Calculated properties

## rock-salt InN, initial space group Cmcm
GFN1-xTB (tight binding) results
mean atomic volume: 14.3 A^3/atom
measured: InN (P63mc): volume 15.39 Å³/atom (diffraction)

## Mg2ZnCdO4 (P-4m2), +1% uniaxial strain along [110]
PET-OMat-S (machine-learned potential) results
mean atomic volume: 13.4 A^3/atom

## SrLi2SiO4 (P3_121), P = 15 GPa
PET-OMat-S (machine-learned potential) results
mean atomic volume: 10.2 A^3/atom

## A-type La2O3, +3% isotropic strain within the (0001) plane
PET-OMAD-S (machine-learned potential) results
remark: doubtful: it relaxed to a cell whose proportions differ from the given one's by over 8%
mean atomic volume: 16.4 A^3/atom
measured: unstrained La2O3 (Ia-3): volume 18.62 Å³/atom (diffraction)